DFT results

When Ti₂GeSiO₈ (I4̄, #82) (in the Hf₂GeSiO₈ lattice) is calculated with optB88-vdW, the calculated lowest direct bandgap is 2.425 eV.
We ran DD-RSH-CAM on C₄H₆Se₂ (P2₁/c, #14) and found that its calculated lowest direct bandgap is 3.455 eV.
We ran LAK on Ba4Hf3O10 (I4/mmm) (-3% uniaxial strain along [001], other dimensions held) and found that its calculated lowest direct bandgap is 4.446 eV.
We ran r2SCAN0 on Mg₂K₃F₇ (I4/mmm, #139) (biaxial ε∥ = -2%, (001) plane) and found that its calculated lowest direct bandgap is 10.65 eV.
We ran r2SCAN+D3(BJ) on C₄H₂₀Cl₆Ir₂O₆ (P1̄, #2) (biaxial ε∥ = -0.8%, (001) plane) and found that its calculated lowest direct bandgap is 2.502 eV.
When SnMg₃Si₂O₈ (C2/m, #12) is calculated with DFT-PBEsol, the calculated lowest direct bandgap is 2.621 eV.
We ran B1WC on CdZnGe₂P₂As₂ (C2, #5) and found that its calculated lowest direct bandgap is 1.276 eV.
When orthorhombic calcium dichloride (Pnnm, #58) is calculated with PBE0, the calculated lowest direct bandgap is 7.850 eV. As measured, CaCl2 (Pnnm) has a band gap of 10.5 eV (single crystal, XPS and quantum yield).
When PdGe₃P₄ (I4̄2m, #121) (in the PdSi₃P₄ lattice) is calculated with SCAN, the calculated lowest direct bandgap is 0.232 eV.
When Al₅InAs₅Sb (Cm, #8) (ε_[010] = +0.8%, uniaxial) is calculated with B1WC, the calculated lowest direct bandgap is 1.755 eV.
We ran DFT (LDA) on GeTeF₆ (R3̄, #148) (under 15 GPa pressure) and found that its calculated lowest direct bandgap is 1.793 eV.
When C₁₀H₁₄MgN₄O₈ (P1̄, #2) (biaxial ε∥ = -1.5%, (001) plane) is calculated with HSE06+D3, the calculated lowest direct bandgap is 4.813 eV.
When Au₂GeSe₃ (Cmc2₁, #36) is calculated with mBJ, the calculated lowest direct bandgap is 1.443 eV.
When Hg₃MgTeSe₃ (Cm, #8) is calculated with DFT-HSE06, the calculated lowest direct bandgap is 0.409 eV.
When SnAlCuSe₄ (Imma, #74) is calculated with optB88-vdW (remark: doubtful: the gap is so narrow that the bands may be crossed or inverted), the calculated lowest direct bandgap is 0.198 eV.
When SnTiS₄ (P4̄m2, #115) is calculated with GW (G0W0@PBEsol), the calculated lowest direct bandgap is 1.448 eV.
We ran DFT-PBEsol on SrPbMo2O8 (I-4) (+0.8% uniaxial strain along [001]) and found that its calculated lowest direct bandgap is 3.261 eV.
We ran r2SCANh on monogermane (C2/c, #15) and found that its calculated lowest direct bandgap is 2.131 eV.
When In8P3Sb5 (Cm) (Cm order with 54% unlike pairs) is calculated with DFT-HSE06, the calculated lowest direct bandgap is 0.325 eV.
When LiHgSeH (R-3m) is calculated with DFT-HSE06, the calculated lowest direct bandgap is 1.812 eV.
We ran M11 on rock-salt magnesium telluride (+1% axial strain along [001] at fixed cross-section) and found that its calculated lowest direct bandgap is 7.697 eV and its median photon energy hν for optical transitions is 10.33 eV. In experiments on unstrained MgTe (F-43m), the band gap is 3.5 eV (quoted in the Experimental column of Table 1).
We ran evGW0@r2SCAN on Sc2In2As3F3 (C2) and found that its calculated lowest direct bandgap is 1.053 eV and its median photon energy hν for optical transitions is 3.644 eV.
When C₆H₁₁NO₅ (P1, #1) is calculated with r2SCAN+D3(BJ), the calculated lowest direct bandgap is 5.470 eV.
We ran GW (G0W0@r2SCAN) on Rb₂TeO₂F₄ (I4/m, #87) (ε_[100] = -1.5%, uniaxial) and found that its calculated lowest direct bandgap is 7.481 eV and its median photon energy hν for optical transitions is 17.57 eV.